First-principles data

Compound	Space group	System	experimental value	Theory	Calculated band gap [eV]
CuH3Li	Pm-3m	-	-	DFT-r2SCAN	0.0
barium chlorite	Imm2	-	-	GW (G0W0@r2SCAN)	5.1
HfNiSe2	P3m1	-	-	r2SCAN+rVV10	0.1
PtSSi	P213	-	-	GW (G0W0@r2SCAN)	2.0
barium disulfide	I4/mcm	-	BaS2 (C2/c): optical gap 2.7 eV (give or take 0.1, taken as an indirect gap, at room temperature, from a Tauc plot of transmittance, on a polycrystalline film)	DFT-HSE06	2.4
BiTh3O2N2	P-4m2	-	-	DFT-r2SCAN	0.0
AgCr2Li3O8	C2	-	-	DFT-HSE06	2.8
aluminum hydroxide	P-1	-	-	r2SCAN+D4	6.1
CsRbSnO2	P21/m	-	-	DFT-HSE06	2.5
B6HfK2O12	R-3	-	-	DFT-r2SCAN	6.3
LaLiO6Ti2	Cmmm	-	-	DFT-HSE06	3.3
Sr4PbSn	P21/m	start: r²SCAN	-	GW (G0W0@r2SCAN)	0.7
BeO6V2	C2	-	-	DD-r2SCANH	5.2
FMgNa2O4P	Pbcn	-	-	DFT-HSE06	6.8
CrVO4-type aluminum phosphate	-	-	AlPO4 (phase not stated): optical gap 8.1 eV	DFT-r2SCAN	6.1
Na5PS4Br2	Amm2	-	-	DD-RSH-CAM with spin-orbit coupling	5.4
stannite copper cadmium tin selenide	-	-	band gap 0.89 eV	DFT-HSE06	0.6
thortveitite-type calcium pyroarsenate	-	-	-	DFT-HSE06	5.7
lithium digermanate	Ccc2	-	-	DD-r2SCANH with spin-orbit coupling	7.5
H6IrPbRb	P63mc	-	-	G0W0 with spin-orbit coupling	3.2
BaPb4S5	I4/m	-	-	G0W0 with spin-orbit coupling	1.5
ordered Sr0.25Ca0.75BrF	P4mm	-	-	DD-r2SCANH with spin-orbit coupling	7.9
Sc4C3	I-43d	-	-	DFT-HSE06	1.0
Zr2Te4O11Cl2	P-1	-	-	DD-r2SCANH with spin-orbit coupling	4.9
lead chloride	Fm-3m	-	PbCl2 (Pnma): band gap 4.86 eV (probably a direct gap, at an unstated temperature, from optical spectra, on microcrystals embedded in NaCl)	DD-r2SCANH with spin-orbit coupling	4.4
potassium hexachlorohafnate	Fm-3m	-	-	DFT-HSE06	5.3
LiBH4	I-4	-	-	rev-vdW-DF2	5.9
BaZn2P2	P-3m1	-	-	DD-r2SCANH with spin-orbit coupling	1.3
WMo2Te6	P-6m2	-	-	HSE06+D3	1.2
sulvanite-type Cu3TaS4	P-43m	-	band gap 2.75 eV (sulvanite)	r2SCAN+rVV10	2.1
alpha-PbO2-type tin dioxide	Pbcn	-	SnO2 (Pbcn): band gap 3.74 eV (film, optical transmission)	r2SCAN+rVV10	2.1
indium oxyfluoride	Fddd	-	-	DFT-HSE06	3.2